TiNi5 (Cmmm, #65), -0.75% biaxial strain parallel to (001) by r2SCAN+rVV10 -> mean density of states in a window of roughly ±0.2 eV centred on EF 0.995 states/eV per atom, E(ε) − E(0) 0.995 meV per atom, average in-plane stress (tensile positive) -2.022 GPa
C4H9NO2S (P-1) by HSE06+D3 -> length of lattice vector a 5.137 Å, cell length b 5.460 Å, cell parameter along the c axis 11.31 Å, mass per unit volume 1.528 g cm⁻³, average distance from each atom to its closest neighbor 1.136 Å [experimental value: a = 5.168, b = 5.496, c = 11.306 Å (single crystal, 100 K, single-crystal X-ray diffraction, on the paper's own axes)]
CaIrO3-type Fe2O3, +1.2% biaxial strain parallel to (010) by r2SCAN -> length of lattice vector a 2.867 Å, cell length b 9.328 Å, cell parameter along the c axis 7.293 Å, mass per unit volume 5.438 g cm⁻³, average distance from each atom to its closest neighbor 2.008 Å, shortest O–neighbor distance in the first coordination shell 2.000 Å [experimental value: unstrained Fe2O3 (haematite, R-3c): density 5.2 g/cm³]
Y2ZnIn (Fm-3m) by HSE06 (remark: doubtful: it includes the strain energy of another functional's geometry) -> energy relative to the P4/mmm phase 9.72 meV per atom
Zr2CoPtCu2Sn2 (P-4m2, #115) by PBEsol -> formation energy per atom -0.5 eV atom⁻¹
CsMg4N2As (P4/mmm, #123) by HSE06 -> theoretical smallest direct gap 1.154 eV, median optical transition energy E_med 5.284 eV
Cu6Hf2TaAs6 (P-31m, #162) by PBEsol -> mean density of states in a window of roughly ±0.4 eV centred on EF 0.359 states/eV per atom
InAlS2 (Ima2, #46) by LDA -> theoretical energy gap 1.1 eV
CrW3C2N2 (P-6m2, #187) by PBEsol -> theoretical energy gap 0.0 eV
AgSb2PSe2 (I-4m2, #119) by PBEsol+D3(BJ) -> mean density of states in a window of roughly ±0.2 eV centred on EF 0.419 states/eV per atom
Kr (Fm-3m) by HSE06+D3 -> V/N 56 A^3/atom
Ag5Au3 (Amm2, #38) by PBEsol -> formation energy per atom 0.0 eV atom⁻¹